Computed values

compound	symmetry	case	theory	remark	result	experimental value
Cs$_{2}$AgVS$_{4}$	#70	on the r2SCAN+rVV10 structure	LC-ωPBE	-	calculated E$_{g}$ 7.16 eV	-
filled skutterudite PrRu4P12	-	-	optB86b-vdW	4f moments left out	magnetic moment per atom 0.00 Bohr magnetons per atom	-
D022 VNi3	I4/mmm	-	DFT (r2SCAN)	-	V spin moment 0.00 Bohr magnetons; Ni spin moment 0.00 Bohr magnetons	-
W	Im-3m	-	r2SCAN0	-	atomic volume 15.7 Å³ per atom	volume = 15.85 Å³/atom (298 K, diffraction)
B1 LaS	-	-	AM05	the same as without the splitting, since it is a metal in AM05	maximum Gamma-point phonon wavenumber with the LO-TO correction 264 cm^-1	-
CrSi	#198	-	vdW-DF3-opt2	-	Cr spin moment 0.00 Bohr magnetons	-
pyrite FeS2	Pa-3	on the r2SCAN structure	r2SCANh	-	calculated minimum vertical gap between the valence and conduction bands 1.84 eV	-
Sr2Si5N8	Pmn21	-	PBE0	-	atomic volume 12.1 Å³ per atom	-